With PBE, we obtain for ordered AlAs₀.₅Sb₀.₅ in P4̄m2 a calculated bandgap of 0.74 eV.
With optB88-vdW, we obtain for InGa₃P₃Sb in Pmm2 a volume of 24.7 Å^3/atom.
With PBEsol, we obtain for 2H delafossite AgAlO₂ (+0.5% biaxial strain in the (0001) plane) an average electron effective mass of 0.50 m₀.
With PBE+D3(BJ), we obtain for Bi₄Sb₂Te₉ in C2/m (+3% biaxial strain in the (001) plane) a maximum first-shell bond length around bismuth of 3.269 Å and an out-of-plane strain normal to (001) of -3.344 %.
Calculations on 2H-WSe₂ in P6₃/mmc (+4.5% shear strain between [1-100] and [0001]) with LDA (remark: doubtful) yield an average electron effective mass of 0.44 m₀.
Calculations on Mg₄InNbO₈ in I4̄ with LDA yield a calculated bandgap of 2.54 eV.
With PBE, we obtain for Li2Co3TaO8 in R-3m an average electron effective mass of 1.17 m₀.
Calculations on Ag₅CdPb₂ in Pmm2 with r2SCAN yield a volume of 20.9 Å^3/atom.
Calculations on Sc₂InY₂N₅ in Immm (at 6 GPa) with PBEsol yield a volume of 12.4 Å^3/atom.
With PBEsol, we obtain for GeSi3 in R3m (-1% biaxial strain in the (0001) plane) a ΔE vs. the undeformed cell of 2.743 meV per atom and a half-trace of the in-plane stress tensor (compression negative) of -2.129 GPa.
With LDA, we obtain for Fe₂PtNi in Cmmm a DOS within ~0.2 eV of EF of 0.667 states/eV per atom, a mean Fermi velocity ⟨vF⟩ of 4.063 10⁵ m/s, a spin polarisation near the Fermi level of -47.29 % and a max. atomic spin moment ms of 2.705 Bohr magnetons.
Calculations on ScGaGeO in R3̄m (on the lattice of ScAlGeO) with r2SCAN yield a mean nearest-neighbour distance of 2.165 Å and an average distance from the Ga site to its first coordination shell of 1.864 Å.
Calculations on CSi₁₅ in Amm2 with GFN1-xTB (tight binding) yield a volume of 20.4 Å^3/atom.
Calculations on SnSe2 in Fd-3m (on the lattice of SnS2) with PBEsol+SOC yield a calculated bandgap of 0.00 eV. In experiments on unstrained SnSe2 (P-3m1), the band gap is 1.31 eV (indirect absorption edge at 5-300 K).
With PBE, we obtain for rock-salt YbS in Fm3̄m (remark: doubtful) a volume of 22.6 Å^3/atom. Experiment gives it a volume of 22.87 Å³/atom (diffraction).
With mBJ, we obtain for hexagonal GeO₂ an average electron effective mass of 0.53 m₀.
Calculations on Ti₄CN₃ in P4/mmm (-2% uniaxial strain along [001]) with PET-OMAD-S (machine-learned potential) yield a ΔE vs. the undeformed cell of 6.700 meV per atom and a uniaxial stress (tension positive) of -11.90 GPa.
Calculations on AlBN₂ in Cm with LDA (remark: doubtful: it includes the strain energy of another functional's geometry) yield a ΔHf of -0.62 eV per atom.
With PBE, we obtain for SnCd2Se2Te in P-3m1 a DOS within ~0.2 eV of EF of 0.123 states/eV per atom.
Calculations on In₆AlAs₇ in Cm (+0.8% uniaxial strain along [100]) with r2SCAN yield a ΔE vs. the undeformed cell of 0.328 meV per atom and a uniaxial stress (tension positive) of 0.477 GPa.
With LDA, we obtain for alpha-ThSi2-type CaSi₂ a DOS within ~0.2 eV of EF of 0.253 states/eV per atom and a ΔE relative to R3̄m (form 1) of -12.14 meV per atom.
With MACE-MPA-0 (machine-learned potential), we obtain for W₂MoGeSi₅ in Cm (+2% biaxial strain in the (100) plane) a ΔE vs. the undeformed cell of 18.94 meV per atom and a half-trace of the in-plane stress tensor (compression negative) of 10.52 GPa.
With PBEsol, we obtain for Hf₃SiO₈ in Amm2 (remark: doubtful) a hole effective mass mh* harmonically averaged over directions of 2.371 m₀.
Calculations on a 2D form of Sb₂SeTe₂ with PET-MAD-S 1.6+D3(BJ) (machine-learned potential) (remark: without LO-TO splitting) yield an ω_max(Γ) of 193 cm⁻¹.
Calculations on CsRbSn2Br6 in P4/mmm with LDA yield a ΔHf of -1.44 eV per atom.
Calculations on VW₂CN₂ in Amm2 with LDA yield a ΔHf of -0.86 eV per atom.
With r2SCAN, we obtain for CdZn₂STe₂ in Cm (remark: doubtful) a hole effective mass mh* harmonically averaged over directions of 0.268 m₀.
With PBEsol, we obtain for BaPbSn₂Se₆ in P4/mmm (remark: doubtful) a DOS within ~0.2 eV of EF of 0.402 states/eV per atom.
Calculations on a 2D form of BaSn₃O₄ with PBEsol yield a ΔHf of -1.56 eV per atom.
With PBEsol, we obtain for CdHg₂Te₃ in P3m1 a length of lattice vector a of 4.606 Å, a unit-cell edge length c of 11.26 Å, a ρ_calc of 7.194 g/cm3 and a mean nearest-neighbour distance of 2.817 Å.
With PET-OMAD-S (machine-learned potential), we obtain for Al₂NP in R3m (+1% uniaxial strain along [1-100]) a lowest ω_opt(Γ) (< 0 if imaginary) of 149.8 cm⁻¹.
With PBE+D3, we obtain for ordered Sn₀.₅Si₀.₅O₂ in Pmn2₁ (-0.5% biaxial strain in the (001) plane) an average electron effective mass of 0.28 m₀.